Simulation summary

* ScSeS (P-1): r²SCAN volume 21.5 Å3/atom
* Ho13Cr5Sb6O42 (P1): r²SCAN+U volume 12.1 Å3/atom
* calcium tantalum niobium oxide (Ca3Ta4Nb2O12) (Pmm2): r²SCAN volume 12.5 Å3/atom
* GeS2 (P42/nmc): optB86b-vdW volume 22.7 Å3/atom; vs experiment: GeS2 (I-42d): volume 22.88 Å³/atom (diffraction)